Compound; Symmetry; System; Theory; Calculated lowest direct bandgap [eV]; lab value
tetragonal N4 Sc2 Sn1 Zn1; I-4, tetragonal; -; DFT-r2SCAN; 2.987; -
gamma-indium monoselenide; R3m, rhombohedral; at a pressure of 1.5 GPa; B1WC; 1.101; InSe (rhombohedral, R3m) at ambient pressure: smallest direct gap = 1.35 eV
monoclinic Al1 Cl6 Sc1; C2, monoclinic; constrained to the YAlCl6 lattice; HSE06+D3; 5.130; -
rhombohedral LuAP (LuAlO3); R-3c, rhombohedral; -; WC; 5.093; -
rhombohedral Cd1 Ga1 Sb1 Te1; R3m, rhombohedral; -; ωB97X; 4.464; -
rhombohedral Cd1 Mg1 Se1 Te1; R3m, rhombohedral; -; DD-r²SCANH; 2.377; -
rhombohedral As1 Ba2 P1 S6; R3, rhombohedral; constrained to the Ca2AsPS6 lattice; r²SCAN+D3(BJ); 2.017; -
monoclinic hafnium trisulfide (HfS3); P21/m, monoclinic; -; optB88-vdW; 1.284; HfS3 (monoclinic ZrSe3-type, P21/m): smallest direct gap = 2.3 eV (nanostructure, UV-vis-NIR absorption)
monoclinic Cd2 K2 Sn1 Te4; C2/m, monoclinic; -; DSH; 2.088; -
rhombohedral Hf1 La2 O6 Sr1; R-3, rhombohedral; -; DFT-r2SCAN; 4.867; -
monoclinic Cu2 S2 Sc2 Se1 Te1; Cm, monoclinic; -; DD-RSH-CAM; 1.530; -
CaBi2O4; R-3m; on the lattice of SrBi2O4; DFT-HSE06; 3.623; -
monoclinic Al1 Cd1 Cu1 S3; Cm, monoclinic; +2% isotropic strain within the (001) plane; DFT-r2SCAN; 1.042; -
rhombohedral ordered Sc0.5In0.5N; R3m, rhombohedral; uniaxial strain ε = +0.75% along [0001]; AM05; 1.336; -
trigonal selenium; P3121, trigonal; -; r²SCANh; 1.765; smallest direct gap = 1.95 eV (at an unstated temperature)
scheelite-type calcium molybdate; -; -; MS2; 3.609; band gap = 4.76 eV (single crystal, optical absorption edge)
tetragonal N2 Pb1 Sr1; I-42d, tetragonal; -; evGW0@PBEsol; 0.933; -
B2NP; P-4m2; -; HSE06@PBE; 1.287; -
tetragonal As1 B2 N1; I-42d, tetragonal; constrained to the B2NP lattice; DFT-r2SCAN; 2.568; -
orthorhombic ordered Sn0.5Si0.5O2; Cmmm, orthorhombic; under +3% shear between [001] and [010]; r²SCANh; 3.926; -
orthorhombic Ba1 Lu4 O8 Pb1; Amm2, orthorhombic; +3% isotropic strain within the (001) plane; DD-PBE0+SOC; 4.422; -
triclinic nitrogen dioxide (NO2); P-1, triclinic; at a pressure of 4 GPa; HSE06+D3; 3.953; -
trigonal Al2 As3 B1; P3m1, trigonal; -; DFT-PBEsol; 0.380; -
MgCd4SSe4; Imm2; -; DFT-HSE06; 1.872; -